Calculated properties

| crystal | symmetry | case | functional | remark | total (electronic + ionic) dielectric constant | experiment |
|---|---|---|---|---|---|---|
| orthorhombic Cd2MgTe3 | Cmc21 | -1.5% [001] uniaxial strain | r2SCAN | - | 9 | - |
| calcio-olivine (calcium orthosilicate) | - | - | r²SCAN+D3(BJ)-ATM | - | 7 | - |
| tetragonal Zn2CdMg2S5 | I-4m2 | (001) plane strained biaxially by +3%, remaining dimensions unchanged | r2SCAN | - | 8 | - |
| orthorhombic LaSeCl | Pnma | - | r2SCAN | - | 19 | - |
| trigonal Cs3F2Br | P-3m1 | using the Cs3F2Cl cell parameters | r2SCAN | - | 7 | - |
| tetragonal RbMg4SbBi2 | P4/mmm | - | r2SCAN | doubtful | 15 | - |
| CsNaOsO4 | I-4 | - | PBEsol | doubtful | 5 | - |
| CaFe2O4-type strontium indium oxide | - | (001) plane strained biaxially by +1.6%, remaining dimensions unchanged | PBEsol | - | 16 | unstrained SrIn2O4 (Pnma): static permittivity = 11.2 (polycrystal, infrared reflectivity) |
| rhombohedral RbCsHCl | R3m | - | r²SCAN+D3(BJ)-ATM | - | 6 | - |
| wurtzite-derived Mg2PN3 | - | +0.5% [001] uniaxial strain | r2SCAN | - | 9 | - |
| Cd2Zn3S2Se3 | Imm2 | -1.5% uniaxial strain along [010] | r2SCAN | - | 10 | - |
| tetragonal ZnK2SiTe4 | I-42m | - | N12 | doubtful | 10 | - |
| Ag3AuS2 | R32 | - | PBEsol | - | 14 | - |
| trigonal Au3FrS2 | P-3m1 | using the FrAg3S2 cell parameters | r2SCAN | - | 8 | - |
| rhombohedral GaCuC4PN3 | R3m | - | r²SCAN+D3(BJ)-ATM | - | 3 | - |
| monoclinic LuAc3O6 | Cm | - | PBEsol | - | 22 | - |